At the r2SCAN meta-GGA level, Li1 O1 (space group P-62m) (external pressure of 9 GPa) shows a lattice thermal conductivity (κ_xx + κ_yy + κ_zz)/3 at 300 K of 14.92 W m⁻¹ K⁻¹, a lattice contribution to the thermal conductivity normal to the c axis at 300 K of 14.15 W m⁻¹ K⁻¹, a κ_L along the c axis at 300 K of 16.45 W m⁻¹ K⁻¹ and a mean κ_lat of the monoisotopic crystal at T = 300 K of 15.04 W m⁻¹ K⁻¹.
According to PET-MAD-S 1.6+D3(BJ) (machine-learned potential), As3 K1 Mg4 (space group P4/mmm) (remark: doubtful) has a lattice thermal conductivity (κ_xx + κ_yy + κ_zz)/3 at 300 K of 2.819 W m⁻¹ K⁻¹, a lattice contribution to the thermal conductivity normal to the c axis at 300 K of 3.811 W m⁻¹ K⁻¹, a κ_L along the c axis at 300 K of 0.835 W m⁻¹ K⁻¹ and a mean κ_lat of the monoisotopic crystal at T = 300 K of 2.895 W m⁻¹ K⁻¹.
According to r2SCAN meta-GGA, MgZnO2 (space group P63mc) has a lattice thermal conductivity (κ_xx + κ_yy + κ_zz)/3 at 300 K of 40.72 W m⁻¹ K⁻¹, a lattice contribution to the thermal conductivity normal to the c axis at 300 K of 47.05 W m⁻¹ K⁻¹, a κ_L along the c axis at 300 K of 28.05 W m⁻¹ K⁻¹ and a mean κ_lat of the monoisotopic crystal at T = 300 K of 44.26 W m⁻¹ K⁻¹.
According to PET-OMat-S (machine-learned potential), monoclinic HfO2 (space group P21/c) (biaxially strained by -2% in the (010) plane) has a lattice thermal conductivity (κ_xx + κ_yy + κ_zz)/3 at 300 K of 12.51 W m⁻¹ K⁻¹ and a mean κ_lat of the monoisotopic crystal at T = 300 K of 12.56 W m⁻¹ K⁻¹. Measurements on unstrained HfO2 (monoclinic, P21/c) find a thermal conductivity of 1.67 W/(m K) (311 K).
According to PET-MAD-S 1.6 (machine-learned potential), S1 Sr1 (space group R3m) has a lattice thermal conductivity (κ_xx + κ_yy + κ_zz)/3 at 300 K of 6.359 W m⁻¹ K⁻¹, a lattice contribution to the thermal conductivity normal to the c axis at 300 K of 6.286 W m⁻¹ K⁻¹, a κ_L along the c axis at 300 K of 6.504 W m⁻¹ K⁻¹ and a mean κ_lat of the monoisotopic crystal at T = 300 K of 6.396 W m⁻¹ K⁻¹.
At the PET-OMat-S+D3(BJ) (machine-learned potential) level, chalcostibite CuSbS2 (biaxially strained by -2.4% in the (100) plane) shows a lattice thermal conductivity (κ_xx + κ_yy + κ_zz)/3 at 300 K of 3.738 W m⁻¹ K⁻¹ and a mean κ_lat of the monoisotopic crystal at T = 300 K of 3.754 W m⁻¹ K⁻¹. Experiment gives unstrained CuSbS2 (Pnma) a thermal conductivity of 1.5 W/(m K) (300 K).
At the PET-MAD-S 1.6+D3(BJ) (machine-learned potential) level, Hf1 Pt1 Si1 (space group F-43m) (external pressure of 10 GPa) shows a lattice thermal conductivity (κ_xx + κ_yy + κ_zz)/3 at 300 K of 45.61 W m⁻¹ K⁻¹ and a mean κ_lat of the monoisotopic crystal at T = 300 K of 47.67 W m⁻¹ K⁻¹.
At the r2SCAN meta-GGA level, NaLiMgTe2 (space group P3m1) shows a lattice thermal conductivity (κ_xx + κ_yy + κ_zz)/3 at 300 K of 2.078 W m⁻¹ K⁻¹, a lattice contribution to the thermal conductivity normal to the c axis at 300 K of 2.598 W m⁻¹ K⁻¹, a κ_L along the c axis at 300 K of 1.036 W m⁻¹ K⁻¹ and a mean κ_lat of the monoisotopic crystal at T = 300 K of 2.103 W m⁻¹ K⁻¹.
At the PET-MAD-S 1.6 (machine-learned potential) level, SiGe (space group Cm) shows a lattice thermal conductivity (κ_xx + κ_yy + κ_zz)/3 at 300 K of 43.90 W m⁻¹ K⁻¹ and a mean κ_lat of the monoisotopic crystal at T = 300 K of 49.63 W m⁻¹ K⁻¹.
According to PET-OMat-S (machine-learned potential), Bi1 S2 Tl1 (space group R-3m) (remark: doubtful) has a lattice thermal conductivity (κ_xx + κ_yy + κ_zz)/3 at 300 K of 0.840 W m⁻¹ K⁻¹, a lattice contribution to the thermal conductivity normal to the c axis at 300 K of 0.948 W m⁻¹ K⁻¹, a κ_L along the c axis at 300 K of 0.625 W m⁻¹ K⁻¹ and a mean κ_lat of the monoisotopic crystal at T = 300 K of 0.841 W m⁻¹ K⁻¹. In experiments on Bi1 S2 Tl1 (R-3m), the thermal conductivity is 0.875 W/(m K) (300 K).
According to r2SCAN meta-GGA, Hf3N4 (space group Fd-3m) (remark: doubtful) has a lattice thermal conductivity (κ_xx + κ_yy + κ_zz)/3 at 300 K of 12.84 W m⁻¹ K⁻¹ and a mean κ_lat of the monoisotopic crystal at T = 300 K of 12.90 W m⁻¹ K⁻¹.
According to DFT (PBEsol), w-BN (space group P63mc) has a lattice thermal conductivity (κ_xx + κ_yy + κ_zz)/3 at 300 K of 714.1 W m⁻¹ K⁻¹, a lattice contribution to the thermal conductivity normal to the c axis at 300 K of 728.4 W m⁻¹ K⁻¹, a κ_L along the c axis at 300 K of 685.5 W m⁻¹ K⁻¹ and a mean κ_lat of the monoisotopic crystal at T = 300 K of 1331 W m⁻¹ K⁻¹. When BN (cubic, F-43m) is measured, the thermal conductivity is 740 W/(m K) (296 K). When BN (hexagonal) is measured, the thermal conductivity is 0.62 W/(cm K) (in the basal plane, 293 K, pyrolytic (CVD), turbostratic). When BN (hexagonal, P63/mmc) is measured, the thermal conductivity is 1.7 W/(m K) (polycrystal, along c, 298 K, pyrolytic BN, textured).